Calculated properties

When the (10-10) surface of Sc3Ru3BP2 (P-62m) (5.6 Å film) is calculated with r²SCAN+SOC (remark: doubtful: it includes the strain energy of another functional's geometry), the E_surf is 2.2 J m⁻².

When the (11-20) facet of CuAl3 (R-3m) (film thickness 7.0 Å) is calculated with DFT-HSE06, the theoretical band gap is 0.0 eV.

When a (110) film of Co2Pt (t_film ≈ 7 Å, surface ∥ parent {100}_cubic, outermost Co → Ni) is calculated with BEEF-vdW, the average DOS within approximately ±0.2 eV of the Fermi level is 1.402 states/eV per atom, the spin polarisation near the Fermi level is -62.38 % and the largest local spin magnetic moment μ_spin is 1.872 μB.

We ran SOGGA on the (110) facet of TiNb (P4/mmm) (film thickness 7.2 Å) and found that its E_surf is 2.3 J m⁻².

When FeCoAs (P-62m) is calculated with DFT-PBEsol, the average DOS within approximately ±0.4 eV of the Fermi level is 0.818 states/eV per atom, the spin polarisation near the Fermi level is -59.81 % and the largest local spin magnetic moment μ_spin is 1.986 μB.

When La2Cu2Al3Ga3 (C2) is calculated with DFT-r2SCAN, the formation energy is -0.6 eV/atom.

We ran DFT-PBEsol on K2MnHgCl6 (P-1) (remark: not the ground state) and found that its lowest optical phonon frequency at Γ (imaginary shown as negative) is 31.38 cm⁻¹.

When YPt2B2C (I4/mmm) is calculated with DFT-r2SCAN, the unit-cell edge length a is 3.779 Å and the c is 10.79 Å. In the lab, YPt2B2C (I4/mmm) shows a = 3.79, c = 10.71 Å.

We ran DFT-PBEsol on Te substituting for As (next to 1 Ga and 3 In) in In6GaAs3Sb4 (P1) (1 in 6) and found that its theoretical electronic gap between occupied and empty levels is 0.000 eV.

When the (100) surface of Zr2PdH2 (I4/mmm) (9.5 Å film) is calculated with PET-MAD-S 1.6 (machine-learned potential), the E_surf is 1.8 J m⁻².

When WMnNi2 (I4/mmm) is calculated with DFT-HSE06, the net magnetic moment μ is 0.6 μ_B/atom.

We ran DFT-r2SCAN on the (10-10) facet of Ti3Ru2Sn3 (P-62m) (film thickness 6.3 Å) and found that its average nearest-neighbor distance ⟨d_NN⟩ is 2.576 Å, its z_max − z_min of the slab's atomic positions is 4.687 Å and its minimum distance between any two atoms is 2.439 Å.

When the (100) facet of KNa2CrO4 (I-42m) (film thickness 14.4 Å) is calculated with r²SCAN+rVV10, the E_vac − E_CBM is 3.7 eV.

We ran DFT-HSE06 on a neutral nitrogen vacancy defect (VN) in Hf4ZnN2S (P-6m2) (32-site supercell) and found that its average DOS within approximately ±0.4 eV of the Fermi level is 0.343 states/eV per atom.

When oxygen at the fluorine position (OF) (next to 1 Co) in BiCo2F9 (P321) (1 out of 27) is calculated with DFT-r2SCAN (remark: not the ground state; doubtful: the cells may differ in a second way, such as a distortion that only some of them made, so their differences needn't come from the stated change), the c is 7.322 Å and the relative change in mean atomic volume is -0.233 %.

We ran SevenNet-l3i5 (machine-learned potential) on AgCuF3 (Pnma) and found that its formation energy is -1.3 eV/atom.